CdMnS2 (P3m1) by GGA-PBE (remark: not the ground state) -> largest spin moment on one atom 4.238 μB
Eu2Ir4AlSi4 (Cmcm) by PBE+U -> largest spin moment on one atom 6.720 μB
CuZnFeF6 (#102) by PBE+U -> largest spin moment on one atom 3.930 μB
Bi2FeAlO6 (P4/mmm), at 3 GPa by GGA-PBE (remark: doubtful) -> largest spin moment on one atom 2.270 μB
Co2SO5 (#5) by PBE+U -> largest spin moment on one atom 2.730 μB
LiMnPO4 (#113) by LAK (remark: not the ground state) -> largest spin moment on one atom 4.519 μB; vs experiment: LiMnPO4 (olivine, Pnma): ordered moment = 4.29 μB (for Mn)
monoclinic MnV2O6 by GGA-PBEsol -> largest spin moment on one atom 3.674 μB
Ba4Mn3F14 (P-62m) by r²SCAN -> largest spin moment on one atom 4.610 μB
SnVS4, 2D form by HSE -> largest spin moment on one atom 1.225 μB
Ni3Al2TiO8 (#26) by PBE+U -> largest spin moment on one atom 1.780 μB
LiTlCrF6 (P-3) by PBE+U -> largest spin moment on one atom 2.880 μB
hexagonal BaVSe3, under biaxial strain of +1% in the (0001) plane by GGA-PBEsol (remark: doubtful: the k-mesh, or the interpolation on it, may be too coarse) -> largest spin moment on one atom 1.024 μB
Li3Co4BiO8 (#12) by r²SCAN -> largest spin moment on one atom 2.610 μB
Ba2FeI6 (#225) by DFT-LDA (remark: doubtful) -> largest spin moment on one atom 3.070 μB
ZrV6Ge4Si2 (#191) by GGA-PBE -> largest spin moment on one atom 0.000 μB
MgMnSeTe (Pm), +2% uniaxial strain along [001] by DFT-LDA -> largest spin moment on one atom 4.008 μB